| Crystal | Symmetry | System | expt. | Theory | Calculated lowest direct band-gap energy E_dir [eV] |
|---|---|---|---|---|---|
| orthorhombic GeSiO₄ | C222₁ | - | - | DFT-HSE06 | 6.321 |
| rhombohedral La₂ZnTiO₆ | R-3 | -3% (0001) biaxial strain | unstrained La2ZnTiO6 (P21/c): band gap = 3.9 eV (powder, diffuse reflectance) | HSE03 | 4.458 |